Simulation summary

| compound | symmetry | system | functional | volume [Å³/atom] | experimental value |
|---|---|---|---|---|---|
| TaCo<sub>6</sub>Cu | P4/mmm | - | MACE-MPA-0 (machine-learned potential) | 11.8 | - |
| Cu<sub>3</sub>Se<sub>2</sub> | R32 | at 4 GPa | PBEsol | 15.5 | Cu3Se2 (P-421m) at ambient pressure: volume = 17.54 Å³/atom (diffraction) |
| LaHg<sub>2</sub>Al | Fm-3m | - | PET-MAD-S 1.6 (machine-learned potential) | 24.0 | - |
| MgCd<sub>2</sub>ZnTe<sub>4</sub> | R3m | R3m order with 10% unlike pairs | HSE06 | 33.3 | - |
| K<sub>2</sub>ZrCl<sub>4</sub>Br<sub>2</sub> | I4/m | - | HSE06 | 31.8 | - |
| Sr<sub>2</sub>Cu<sub>3</sub>O<sub>5</sub> | Immm | -0.75% biaxial strain in the (001) plane | PET-MAD-S 1.6 (machine-learned potential) | 12.2 | - |
| La2Cu2AlGa5 | Amm2 | -1.2% uniaxial strain along [001] | r²SCAN | 19.1 | - |
| Li<sub>2</sub>BaGeSTeSe<sub>2</sub> | Cm | - | r²SCAN | 26.7 | - |